DFT-PBE predicts that Sn$_{3}$InIr (P3$_{1}$21) has a crystallographic density D$_{x}$ of 9.24 g/cm³, a cohesive energy of 4.00 eV per atom and an electronic density of states at the Fermi level N(E$_{F}$) of 0.38 per eV per atom.
As measured, Ga2Se3 (Cc) has a volume of 24.56 Å³/atom (diffraction). r²SCAN+D3 predicts that β-Ga2Se3 (Cc) has an average volume per atom of 24.6 Å^3/atom.